First-principles data

* AuCu3-type In3Y: SCAN (remark: doubtful) density of states within about 0.2 eV of the Fermi level 0.440 states/eV per atom, mean Fermi velocity 6.962 10⁵ m/s
* cubic elemental antimony (Sb) (space group Im-3m): PBE density of states within about 0.2 eV of the Fermi level 0.636 states/eV per atom, mean Fermi velocity 14.02 10⁵ m/s, shear modulus (Hill average) 19.70 GPa, Young's modulus (Hill average) 53.06 GPa, Poisson's ratio (Hill average) 0.347, longitudinal speed of sound in a polycrystal 3.409 km/s; vs experimental value: Sb (R-3m): Young's modulus = 77.9 GPa (298 K), longitudinal speed of sound = 3.14 km/s (298 K); Sb (rhombohedral, R-3m): Poisson's ratio = 0.33 (polycrystal, derived from measured elastic moduli); Sb (trigonal, R-3m): shear modulus = 20 GPa
* cubic In3La (space group Pm-3m): r²SCAN+D3(BJ) (remark: doubtful: the k-mesh, or the interpolation on it, may be too coarse) density of states within about 0.2 eV of the Fermi level 0.497 states/eV per atom, mean Fermi velocity 6.255 10⁵ m/s
* hexagonal CrLaGe3 (space group P6_3/mmc), (10-10) plane strained biaxially by +3%: PBEsol density of states within about 0.2 eV of the Fermi level 0.426 states/eV per atom, spin polarisation near the Fermi level -41.79 %, largest spin moment on one atom 1.454 μB, energy relative to the unstrained cell 20.61 meV/atom, mean in-plane stress, positive in tension 5.757 GPa; vs experimental value: unstrained CrLaGe3 (P63/mmc): ordered moment = 1.22 μB (for Cr, by neutron diffraction)
* monoclinic PdTi3Si4 (space group Pm), (001) plane strained biaxially by +1%: PBEsol density of states within about 0.2 eV of the Fermi level 0.685 states/eV per atom, energy relative to the unstrained cell 1.559 meV/atom, mean in-plane stress, positive in tension 1.859 GPa
* InGe (space group I-4m2): LDA (VWN) density of states within about 0.2 eV of the Fermi level 0.499 states/eV per atom, mean Fermi velocity 10.28 10⁵ m/s
* monoclinic NiPdPt2Si4 (space group Pm), -1.5% biaxial strain parallel to (010), zero out-of-plane strain: LDA density of states within about 0.2 eV of the Fermi level 0.246 states/eV per atom, energy relative to the unstrained cell 8.683 meV/atom, mean in-plane stress, positive in tension -6.995 GPa
* hcp Rh (space group P63/mmc), at 1.5 GPa: rSCAN density of states within about 0.2 eV of the Fermi level 1.654 states/eV per atom, mean Fermi velocity 3.867 10⁵ m/s
* CoFe (space group Pm-3m), +2% uniaxial strain along [111]: PBEsol density of states within about 0.2 eV of the Fermi level 0.751 states/eV per atom, spin polarisation near the Fermi level -63.60 %, largest spin moment on one atom 2.703 μB, energy relative to the unstrained cell 4.327 meV/atom, uniaxial stress, positive in tension 6.444 GPa; vs experimental value: unstrained CoFe (Pm-3m): ordered moment = 2.8 μB (for Fe, ordered alloy, approximate, neutron diffraction and magnetization)
* rhombohedral CoRu (space group R-3m): PBE (remark: not the ground state) density of states within about 0.2 eV of the Fermi level 1.328 states/eV per atom, mean Fermi velocity 4.191 10⁵ m/s
* monoclinic Mo5W3 (space group C2): r2SCAN density of states within about 0.2 eV of the Fermi level 0.510 states/eV per atom
* Co2PtMn (space group Pmmm): PBEsol (remark: not the ground state) density of states within about 0.2 eV of the Fermi level 1.601 states/eV per atom, mean Fermi velocity 2.208 10⁵ m/s, spin polarisation near the Fermi level 3.45 %, largest spin moment on one atom 1.467 μB, Drude plasma energy (mean over directions) 5.243 eV, resistivity times mean free path, ρλ (mean over directions) 5.656 10⁻¹⁶ Ω m²
* tetragonal TiNbSr2O6 (space group P4/mmm), P = 16 GPa: optB86b-vdW density of states within about 0.2 eV of the Fermi level 0.174 states/eV per atom
* orthorhombic BAlPSb (space group Pmm2): PBE+D3 density of states within about 0.2 eV of the Fermi level 0.276 states/eV per atom, mean Fermi velocity 6.039 10⁵ m/s
* antifluorite dimagnesium plumbide, +3% uniaxial deformation along [001], cell otherwise fixed: PBE density of states within about 0.2 eV of the Fermi level 0.121 states/eV per atom, energy relative to the unstrained cell 4.349 meV/atom, uniaxial stress, positive in tension 1.597 GPa
* BaSrNiO3 (space group Imm2), at 3 GPa: PBEsol (remark: doubtful) density of states within about 0.2 eV of the Fermi level 0.353 states/eV per atom, spin polarisation near the Fermi level -22.87 %